First-principles data

Within LDA, spinel tin nitride is found to have an isotropic shear modulus of 104 GPa, an isotropic Young's modulus of 264 GPa, an isotropic Poisson's ratio of 0.268, an elastic constant C11 of 282 GPa, an elastic constant C12 of 143 GPa and an elastic constant C13 of 143 GPa. Measurements on it find a shear modulus of 64 GPa (γ, spinel, nanoindentation).
Ca3Fe2Si3O12 (space group Ia-3d) was studied in optB86b-vdW, where its isotropic shear modulus equals 79.9 GPa, its isotropic Young's modulus equals 203 GPa, its isotropic Poisson's ratio equals 0.268, its elastic constant C11 equals 262 GPa, its elastic constant C12 equals 87.4 GPa and its elastic constant C13 equals 87.4 GPa. As measured, Ca3Fe2Si3O12 (Ia-3d) has a shear modulus of 90 GPa (andradite, garnet, single crystal, 298 K, 96 mol% andradite), a C11 of 289 GPa (andradite, garnet, single crystal, 298 K, 96 mol% andradite) and a C12 of 92 GPa (andradite, garnet, single crystal, 298 K, 96 mol% andradite).
Within r²SCANh, TbB4 (space group P4/mbm) is found to have an isotropic shear modulus of 156 GPa, an isotropic Young's modulus of 366 GPa, an isotropic Poisson's ratio of 0.176, an elastic constant C11 of 475 GPa, an elastic constant C12 of 75.0 GPa and an elastic constant C13 of 33.6 GPa.
Within HSEsol, AlB2-type zirconium diboride is found to have an isotropic shear modulus of 261 GPa, an isotropic Young's modulus of 588 GPa, an isotropic Poisson's ratio of 0.125, an elastic constant C11 of 624 GPa, an elastic constant C12 of 55.6 GPa and an elastic constant C13 of 128 GPa. Experimentally, it has a shear modulus of 220 GPa (ceramic), a Young's modulus of 500 GPa (298 K, common value for TiB2, ZrB2 and HfB2), a Poisson's ratio of 0.11 (polycrystal), a C11 of 567.8 GPa (single crystal, 300 K), a C12 of 56.9 GPa (single crystal, 300 K) and a C13 of 121 GPa (hexagonal).
portlandite (slaked lime) was studied in r²SCAN0, where its isotropic shear modulus equals 22.6 GPa, its isotropic Young's modulus equals 56.3 GPa, its isotropic Poisson's ratio equals 0.245, its elastic constant C11 equals 112 GPa, its elastic constant C12 equals 35.4 GPa and its elastic constant C13 equals 10.5 GPa. In experiments on it, the shear modulus is 20.9 GPa (single crystal, Brillouin scattering), the Young's modulus is 51.4 GPa (single crystal, Brillouin scattering), the Poisson's ratio is 0.23 (single crystal, Brillouin scattering), the C11 is 102 GPa (single crystal, Brillouin scattering), the C12 is 32.1 GPa (single crystal, Brillouin scattering) and the C13 is 8.9 GPa (single crystal, Brillouin scattering).
gallium arsenide was studied in optB88-vdW, where its isotropic shear modulus equals 40.2 GPa, its isotropic Young's modulus equals 98.9 GPa, its isotropic Poisson's ratio equals 0.231, its elastic constant C11 equals 98.6 GPa, its elastic constant C12 equals 42.6 GPa and its elastic constant C13 equals 42.6 GPa. Experimentally, GaAs (F-43m) has a shear modulus of 46.6 GPa, a Young's modulus of 119 GPa (single crystal), a Poisson's ratio of 0.23, a C11 of 119 GPa (300 K) and a C12 of 53.8 GPa (zincblende, 300 K, recommended value).
beta-GaS (space group P63/mmc) was studied in PBE+D3, where its isotropic shear modulus equals 21.4 GPa, its isotropic Young's modulus equals 53.2 GPa, its isotropic Poisson's ratio equals 0.243, its elastic constant C11 equals 111 GPa, its elastic constant C12 equals 28.3 GPa and its elastic constant C13 equals 9.7 GPa. Measurements on it find a C11 of 157 GPa (β, single crystal, Brillouin scattering), a C12 of 33.4 GPa (Brillouin scattering by Polian et al.) and a C13 of 15 GPa (295 K, ultrasound).
orthorhombic calcium zirconate was studied in vdW-DF3-opt2, where its isotropic shear modulus equals 89.9 GPa, its isotropic Young's modulus equals 227 GPa, its isotropic Poisson's ratio equals 0.261, its elastic constant C11 equals 303 GPa, its elastic constant C12 equals 88.3 GPa and its elastic constant C13 equals 116 GPa. In experiments on it, the Young's modulus is 180 GPa (ceramic).
Within r2SCAN, Cr3Si (space group Pm-3n) is found to have an isotropic shear modulus of 161 GPa, an isotropic Young's modulus of 354 GPa, an isotropic Poisson's ratio of 0.100, an elastic constant C11 of 386 GPa, an elastic constant C12 of 28.4 GPa and an elastic constant C13 of 28.4 GPa. In the lab, Cr3Si (Pm-3n) shows a shear modulus of 137 GPa, a Young's modulus of 351 GPa, a Poisson's ratio of 0.286, a C11 of 415.5 GPa (single crystal, ultrasonic wave speeds) and a C12 of 98.7 GPa.
Within r²SCAN0, L12 scandium trialuminide is found to have an isotropic shear modulus of 85.3 GPa, an isotropic Young's modulus of 198 GPa, an isotropic Poisson's ratio of 0.162, an elastic constant C11 of 211 GPa, an elastic constant C12 of 41.4 GPa and an elastic constant C13 of 41.4 GPa. When ScAl3 (Pm-3m) is measured, the shear modulus is 68.4 GPa (polycrystal, ultrasonic pulse echo), the Young's modulus is 164.2 GPa (polycrystal, ultrasonic pulse echo) and the Poisson's ratio is 0.201.
Within SCAN, chalcopyrite zinc silicon phosphide is found to have an isotropic shear modulus of 61.3 GPa, an isotropic Young's modulus of 152 GPa, an isotropic Poisson's ratio of 0.237, an elastic constant C11 of 153 GPa, an elastic constant C12 of 63.6 GPa and an elastic constant C13 of 69.7 GPa.
CsSCN (space group Pnma) was studied in HSEsol, where its isotropic shear modulus equals 4.10 GPa, its isotropic Young's modulus equals 11.1 GPa, its isotropic Poisson's ratio equals 0.356, its elastic constant C11 equals 19.5 GPa, its elastic constant C12 equals 6.5 GPa and its elastic constant C13 equals 14.5 GPa.
szomolnokite (FeSO4·H2O) was studied in PBE0, where its isotropic shear modulus equals 25.3 GPa, its isotropic Young's modulus equals 64.5 GPa, its isotropic Poisson's ratio equals 0.277, its elastic constant C11 equals 119 GPa, its elastic constant C12 equals 56.1 GPa and its elastic constant C13 equals 29.9 GPa.
Within AM05, α-BeH2 (space group Ibam) is found to have an isotropic shear modulus of 26.5 GPa, an isotropic Young's modulus of 57.8 GPa, an isotropic Poisson's ratio of 0.0905, an elastic constant C11 of 44.7 GPa, an elastic constant C12 of -0.5 GPa and an elastic constant C13 of 1.1 GPa.
Within HSEsol, skutterudite cobalt triantimonide is found to have an isotropic shear modulus of 73.8 GPa, an isotropic Young's modulus of 179 GPa, an isotropic Poisson's ratio of 0.211, an elastic constant C11 of 226 GPa, an elastic constant C12 of 41.6 GPa and an elastic constant C13 of 41.6 GPa. Experimentally, it has a shear modulus of 60 GPa (skutterudite, 298 K, 99% dense), a Young's modulus of 148 GPa (skutterudite, 298 K, 99% dense) and a Poisson's ratio of 0.2 (skutterudite, 298 K, 99% dense).
fluorite-type strontium chloride was studied in vdW-DF-cx, where its isotropic shear modulus equals 14.8 GPa, its isotropic Young's modulus equals 39.2 GPa, its isotropic Poisson's ratio equals 0.325, its elastic constant C11 equals 72.8 GPa, its elastic constant C12 equals 19.5 GPa and its elastic constant C13 equals 19.5 GPa. Experimentally, it has a shear modulus of 16.1 GPa (fluorite), a Poisson's ratio of 0.313 (fluorite, single crystal, 300 K, isotropic Hill average from single-crystal elastic constants, ultrasonic pulse), a C11 of 70.2 GPa and a C12 of 16.4 GPa.
Within PBE+U, fayalite (iron orthosilicate) is found to have an isotropic shear modulus of 31.9 GPa, an isotropic Young's modulus of 87.8 GPa, an isotropic Poisson's ratio of 0.377, an elastic constant C11 of 150 GPa, an elastic constant C12 of 83.9 GPa and an elastic constant C13 of 77.8 GPa. Measurements on it find a shear modulus of 51.2 GPa (fayalite (olivine), single crystal, Brillouin spectroscopy), a Young's modulus of 141 GPa (296 K, from the bulk modulus and Poisson's ratio measured by Chung) and a Poisson's ratio of 0.332 (295 K, Voigt-Reuss-Hill average of measured elastic constants).
cubic BaZrO3 (space group Pm-3m) was studied in HSE06, where its isotropic shear modulus equals 102 GPa, its isotropic Young's modulus equals 253 GPa, its isotropic Poisson's ratio equals 0.244, its elastic constant C11 equals 321 GPa, its elastic constant C12 equals 87.1 GPa and its elastic constant C13 equals 87.1 GPa. In the lab, it shows a shear modulus of 103 GPa, a Young's modulus of 243 GPa and a Poisson's ratio of 0.237 (polycrystal, 96% dense, 298 K).
Within r²SCAN+D3, W5B21 (space group P6_3/m, No. 176) is found to have an isotropic shear modulus of 262 GPa, an isotropic Young's modulus of 609 GPa and an isotropic Poisson's ratio of 0.161.
beta′-AgMg was studied in revTPSS, where its isotropic shear modulus equals 32.0 GPa, its isotropic Young's modulus equals 83.7 GPa, its isotropic Poisson's ratio equals 0.309, its elastic constant C11 equals 90.7 GPa, its elastic constant C12 equals 64.2 GPa and its elastic constant C13 equals 64.2 GPa. In the lab, it shows a C11 of 85 GPa and a C12 of 56 GPa (B2, single crystal, 298 K).
otavite (cadmium carbonate) was studied in r²SCAN+D4, where its isotropic shear modulus equals 36.4 GPa, its isotropic Young's modulus equals 98.4 GPa, its isotropic Poisson's ratio equals 0.350, its elastic constant C11 equals 198 GPa, its elastic constant C12 equals 104 GPa and its elastic constant C13 equals 84.2 GPa.
calcite calcium carbonate (space group R-3c, No. 167) was studied in optB86b-vdW, where its isotropic shear modulus equals 33.0 GPa, its isotropic Young's modulus equals 87.3 GPa, its isotropic Poisson's ratio equals 0.321, its elastic constant C11 equals 158 GPa, its elastic constant C12 equals 64.2 GPa and its elastic constant C13 equals 59.5 GPa. Experiment gives it a shear modulus of 32 GPa (calcite, isotropic polycrystal average), a Young's modulus of 88.3 GPa (polycrystal, compacted powder, extrapolated to zero porosity, four-point beam bending), a Poisson's ratio of 0.31 (calcite, isotropic average), a C11 of 137.4 GPa (calcite, single crystal, 298 K), a C12 of 54.2 GPa (calcite, single crystal) and a C13 of 53.4 GPa (calcite, single crystal, 298 K).
Within rev-vdW-DF2, α-hafnium is found to have an isotropic shear modulus of 55.0 GPa, an isotropic Young's modulus of 142 GPa, an isotropic Poisson's ratio of 0.291, an elastic constant C11 of 187 GPa, an elastic constant C12 of 74.2 GPa and an elastic constant C13 of 74.0 GPa. Experimentally, Hf (P63/mmc) has a shear modulus of 55.8 GPa (polycrystal average from elastic constants), a Young's modulus of 138 GPa (hcp), a Poisson's ratio of 0.289 (hcp), a C11 of 181.1 GPa (single crystal, 298 K), a C12 of 77 GPa and a C13 of 66.1 GPa (hcp, single crystal, 298 K, contains 4.1 mass% Zr).
Within MS2, layered perovskite distrontium ruthenate (space group I4/mmm, No. 139) is found to have an isotropic shear modulus of 72.9 GPa, an isotropic Young's modulus of 188 GPa, an isotropic Poisson's ratio of 0.286, an elastic constant C11 of 298 GPa, an elastic constant C12 of 61.8 GPa and an elastic constant C13 of 88.0 GPa. In experiments on it, the shear modulus is 66.8 GPa (a Voigt average, at room temperature, from the elastic constants, on a single crystal), the C11 is 232 GPa (single crystal, 300 K, resonant ultrasound spectroscopy), the C12 is 106 GPa (single crystal, 300 K, resonant ultrasound spectroscopy) and the C13 is 85 GPa (tetragonal layered perovskite, single crystal, 4 K, resonant ultrasound spectroscopy).
PbFeO4B (space group Pnma, No. 62) was studied in rVV10, where its isotropic shear modulus equals 38.7 GPa, its isotropic Young's modulus equals 100 GPa, its isotropic Poisson's ratio equals 0.292, its elastic constant C11 equals 88.3 GPa, its elastic constant C12 equals 43.0 GPa and its elastic constant C13 equals 66.8 GPa.
Within vdW-DF3-opt2, Os4CeP12 (space group Im-3, No. 204) is found to have an isotropic shear modulus of 121 GPa, an isotropic Young's modulus of 297 GPa, an isotropic Poisson's ratio of 0.224, an elastic constant C11 of 349 GPa, an elastic constant C12 of 94.8 GPa and an elastic constant C13 of 94.8 GPa.
Within rev-vdW-DF2, brucite (magnesium hydroxide) is found to have an isotropic shear modulus of 39.4 GPa, an isotropic Young's modulus of 94.0 GPa, an isotropic Poisson's ratio of 0.193, an elastic constant C11 of 159 GPa, an elastic constant C12 of 44.4 GPa and an elastic constant C13 of 12.0 GPa. As measured, it has a shear modulus of 33.4 GPa (Brillouin elastic constants), a C11 of 156.7 GPa (brucite, trigonal, single crystal, 300 K, Brillouin scattering), a C12 of 44.4 GPa (brucite (CdI2-type, trigonal), single crystal, 300 K, Brillouin spectroscopy) and a C13 of 12 GPa (brucite, trigonal, single crystal, 300 K, Brillouin scattering).
Within r²SCANh, orthorhombic perovskite sodium manganese trifluoride is found to have an isotropic shear modulus of 29.4 GPa, an isotropic Young's modulus of 77.1 GPa, an isotropic Poisson's ratio of 0.314, an elastic constant C11 of 130 GPa, an elastic constant C12 of 45.5 GPa and an elastic constant C13 of 57.2 GPa.
hP12-tungsten diboride was studied in r²SCAN0, where its isotropic shear modulus equals 274 GPa, its isotropic Young's modulus equals 654 GPa, its isotropic Poisson's ratio equals 0.196, its elastic constant C11 equals 686 GPa, its elastic constant C12 equals 148 GPa and its elastic constant C13 equals 185 GPa.
zirconium tin carbide MAX phase was studied in RPBE, where its isotropic shear modulus equals 77.5 GPa, its isotropic Young's modulus equals 192 GPa, its isotropic Poisson's ratio equals 0.237, its elastic constant C11 equals 217 GPa, its elastic constant C12 equals 59.4 GPa and its elastic constant C13 equals 81.4 GPa. In the lab, it shows a Young's modulus of 178 GPa (211 MAX phase).
Within LAK, B1 strontium selenide is found to have an isotropic shear modulus of 30.6 GPa, an isotropic Young's modulus of 75.3 GPa, an isotropic Poisson's ratio of 0.231, an elastic constant C11 of 106 GPa, an elastic constant C12 of 17.0 GPa and an elastic constant C13 of 17.0 GPa.
MgFe2O4 (space group Imma) was studied in revPBE, where its isotropic shear modulus equals 69.7 GPa, its isotropic Young's modulus equals 181 GPa and its isotropic Poisson's ratio equals 0.298. In experiments on MgFe2O4 (alloy, Fd-3m), the shear modulus is 80.1 GPa (ultrasonics at 300 MPa).